orthorhombic silica (Ima2), -0.8% isotropic strain within the (001) plane / DFT (PBEsol) (remark: doubtful) / length of lattice vector a: 9.744 Å / b lattice parameter: 8.575 Å / cell length c: 5.139 Å / strain perpendicular to the (001) plane: -0.014 %
rhombohedral Al2CS (R3m) / DFT (PBE) / length of lattice vector a: 3.460 Å / cell length c: 18.23 Å / density: 2.584 g/cm^3 / average nearest-neighbor distance: 2.047 Å / smallest first-neighbour distance of sulfur: 2.324 Å / distance from S to its farthest first-shell neighbor: 2.613 Å
orthorhombic KScPb2O6 (Amm2), P = 4 GPa / r2SCAN meta-GGA / length of lattice vector a: 8.368 Å / b lattice parameter: 5.830 Å / cell length c: 6.029 Å / density: 6.712 g/cm^3 / average nearest-neighbor distance: 2.153 Å / smallest first-neighbour distance of lead: 2.085 Å
rhombohedral ordered Sn0.5Ge0.25Si0.25 (R3m), P = 1 GPa / DFT (PBEsol) / length of lattice vector a: 4.255 Å / cell length c: 20.82 Å / density: 5.160 g/cm^3 / average nearest-neighbor distance: 2.497 Å / smallest first-neighbour distance of silicon: 2.387 Å / distance from Si to its farthest first-shell neighbor: 2.597 Å
hexagonal ScCo3B2 (P6/mmm) / DFT (PBE) / length of lattice vector a: 4.898 Å / cell length c: 2.957 Å / density: 6.577 g/cm^3 / average nearest-neighbor distance: 2.176 Å; vs expt.: a = 4.889 Å (298 K)
orthorhombic HfWSiPd (Pmmm), P = 5 GPa / DFT (PBE) / length of lattice vector a: 3.453 Å / b lattice parameter: 4.199 Å / cell length c: 4.340 Å / density: 13.11 g/cm^3 / average nearest-neighbor distance: 2.718 Å / smallest first-neighbour distance of tungsten: 2.718 Å
Li4Mg (C2/m) / DFT (PBEsol) / length of lattice vector a: 13.96 Å / b lattice parameter: 4.931 Å / cell length c: 2.978 Å / density: 0.860 g/cm^3 / average nearest-neighbor distance: 2.866 Å / conventional unit cell angle β: 101.2 deg
rhombohedral ScInGa2O6 (R3), +0.75% isotropic strain within the (0001) plane / DFT (PBEsol) / length of lattice vector a: 5.260 Å / cell length c: 13.69 Å / density: 6.002 g/cm^3 / average nearest-neighbor distance: 1.977 Å / smallest first-neighbour distance of oxygen: 1.945 Å / distance from O to its farthest first-shell neighbor: 2.255 Å
2H-tungsten diselenide / rev-vdW-DF2 / length of lattice vector a: 3.302 Å / cell length c: 13.11 Å / density: 9.171 g/cm^3 / average nearest-neighbor distance: 2.544 Å / smallest first-neighbour distance of selenium: 2.544 Å / distance from Se to its farthest first-shell neighbor: 2.544 Å; vs expt.: a = 3.28 Å, density 9.35 g/cm³ (2H)
rhombohedral Zr5Al2C3 (R-3m), uniaxial strain ε = -0.8% along [0001] / DFT (PBEsol) / length of lattice vector a: 3.308 Å / cell length c: 51.02 Å / density: 5.626 g/cm^3 / average nearest-neighbor distance: 2.421 Å / smallest first-neighbour distance of carbon: 2.240 Å / distance from C to its farthest first-shell neighbor: 2.366 Å
ordered MoS0.5Se1.5, freestanding sheet / DFT (PBEsol) / length of lattice vector a: 3.235 Å / b lattice parameter: 5.599 Å / average nearest-neighbor distance: 2.452 Å / z_max − z_min of the atomic positions: 3.378 Å
forsterite (Mg2SiO4) (Pnma), at 6 GPa / DFT (PBEsol) / length of lattice vector a: 10.00 Å / b lattice parameter: 5.891 Å / cell length c: 4.717 Å / density: 3.362 g/cm^3 / average nearest-neighbor distance: 1.748 Å / smallest first-neighbour distance of magnesium: 2.009 Å; vs expt.: Mg2SiO4 (Pnma): a = 10.194 Å (single crystal, 296 K, back-reflection Weissenberg X-ray, on the paper's own axes); Mg2SiO4 (olivine, Pnma) at ambient pressure: density 3.22 g/cm³